inverse spinel Mg2TiO4 [Imma], -1.5% biaxial strain in the (010) plane by DFT (PBEsol) -> strain energy 4.868 meV atom⁻¹, half-trace of the in-plane stress tensor (compression negative) -4.658 GPa
stannite Cu2CdSnSe4 [I-42m] by B1WC -> computed energy gap 0.52 eV; vs experimental value: band gap 0.96 eV (tetragonal)
scheelite-type VLuO4 by DSH -> onset energy of strong light absorption (abs. coeff. 10/μm) 5.707 eV, R(589 nm) 13.26 %, 589 nm refractive index 2.145, optical extinction coefficient at a wavelength of 589 nm 0.000, 193 nm refractive index 2.734, optical extinction coefficient at a wavelength of 193 nm 1.155
RhCaF6 [R-3m, #166] by HSE06 hybrid DFT -> net magnetization 0.12 Bohr magnetons per atom
In2Au3Ag3 [C2, #5], (001) biaxial strain, ε = +2% by MACE-MPA-0 (machine-learned potential) -> mean atomic volume 19.2 Å3/atom
Pt2TiSSe5 [P3m1, #156], (0001) biaxial strain, ε = +3% by DFT-LDA -> DOS within ~0.2 eV of E_F 0.298 states/eV per atom
BiInAgNi3 [P-6m2, #187] by HISS+SOC -> DOS within ~0.2 eV of E_F 0.308 states/eV per atom
SnFe5 [P4/mmm, #123] by r2SCAN meta-GGA -> mean atomic volume 13.4 Å3/atom
perovskite NbSrNO2 by vdW-DF -> energy relative to the Ima2 phase 66.43 meV atom⁻¹
purple plague (AuAl2) [Fm-3m] by rMS-RPBEl -> mean atomic volume 18.3 Å3/atom; vs experimental value: volume 18.00 Å³/atom (diffraction)
chalcopyrite InAgSe2 by r2SCAN meta-GGA -> VRH shear modulus G 13.62 GPa, isotropic Young's modulus in the Voigt–Reuss–Hill (VRH) scheme 37.53 GPa, elastic stiffness constant C11 62.40 GPa, elastic stiffness constant C12 45.77 GPa, elastic stiffness constant C13 45.89 GPa
V2Fe3Ni4 [C2/m] by SevenNet-l3i5 (machine-learned potential) -> wavenumber of the lowest-lying optical phonon at the Brillouin zone centre (negative if imaginary) 66.82 cm-1
Zn4IrMn [Immm, #71] by r2SCAN meta-GGA (remark: not the ground state) -> longitudinal wave speed c_L in a polycrystal 4.952 km s⁻¹, polycrystalline shear wave velocity 2.757 km s⁻¹, θ_D from elastic constants 381.6 K
CrB-type VB by r2SCAN meta-GGA -> unit cell dimension a 3.033 Å, lattice parameter b 8.011 Å, c-axis lattice parameter 2.959 Å, ρ 5.704 g/cm^3, mean nearest-neighbor separation 2.007 Å, minimum first-shell distance around V 2.226 Å; vs experimental value: a = 3.059, b = 8.046, c = 2.971 Å (polycrystal, X-ray diffraction, on the paper's own axes), density 5.6 g/cm³ (specific gravity)
ZnHg3Se3Te [Pmm2, #25] by Stillinger-Weber (force field) (remark: without LO-TO splitting) -> ω_max(Γ) 299 cm-1
CdMgCa4P2As2 [Cm, #8], +1% (001) biaxial strain, out-of-plane dimension fixed by r2SCAN meta-GGA -> electron effective mass m* 0.39 m_0
V2NbSb [Cmcm, #63] by r2SCAN meta-GGA -> DOS within ~0.2 eV of E_F 0.784 states/eV per atom
NiCoTi6 [P-6m2, #187] by DFT (PBEsol) -> R(589 nm) 56.99 %, 589 nm refractive index 3.812, optical extinction coefficient at a wavelength of 589 nm 3.506, 193 nm refractive index 0.894, optical extinction coefficient at a wavelength of 193 nm 1.990
K2SiBr6 [I4/m] by HSE06 hybrid DFT -> computed E_g (direct) 3.013 eV, median of the energy distribution of optical transitions 9.317 eV
AgNiF4 [Cmmm, #65] by HSE06 hybrid DFT -> wavenumber of the lowest-lying optical phonon at the Brillouin zone centre (negative if imaginary) 44.76 cm-1
SnSi4O9 [C2] by DFT (PBEsol) -> mean atomic volume 11.1 Å3/atom
Sn2Cu3Ag3 [R3m, #160] by TPSS (remark: doubtful: it includes the strain energy of another functional's geometry) -> formation energy per atom 0.04 eV/atom
YLa3Ba3O9 [R3, #146] by r2SCAN meta-GGA -> formation energy per atom -3.38 eV/atom
AlRe8Ti3 [P3m1, #156], (0001) biaxial strain, ε = +1.5% by r2SCAN meta-GGA -> lattice strain perpendicular to the (0001) planes -1.425 %
MoPt2 [Immm], -2% biaxial strain in the (010) plane by MS-PBEl -> mean atomic volume 14.5 Å3/atom; vs experimental value: unstrained MoPt2 (Immm): volume 15.06 Å³/atom (diffraction)
3R-TaSe2 [R3m], at 6 GPa by rVV10 -> DOS within ~0.2 eV of E_F 0.801 states/eV per atom, ⟨v_F⟩ 2.810 10⁵ m/s
stannite Cu2CdGeSe4 [I-42m], +1% biaxial strain in the (001) plane by HSE06 hybrid DFT -> computed energy gap 0.78 eV; vs experimental value: unstrained Cu2CdGeSe4 (α, stannite type, I-42m): band gap 1.29 eV
Mg2AsN3 [Cmc21, #36] by MACE-MPA-0 (machine-learned potential) -> formation energy per atom -0.51 eV/atom
ZrAl2BaO6 [P21/c, #14], (001) biaxial strain, ε = +1.2% by DFT (PBEsol) -> strain energy 1.920 meV atom⁻¹, half-trace of the in-plane stress tensor (compression negative) 2.052 GPa
CdLiCl3 [Cmc21, #36], in the unit cell of LiZnCl3 by rev-vdW-DF2 -> electron effective mass m* 0.46 m_0
C20H20S2 [P-1, #2], under 2 GPa pressure by r2SCAN+D3(BJ) -> computed E_g (direct) 2.662 eV
Ti3MoS4Se4 [P3m1, #156] by SCAN+rVV10 -> DOS within ~0.4 eV of E_F 0.367 states/eV per atom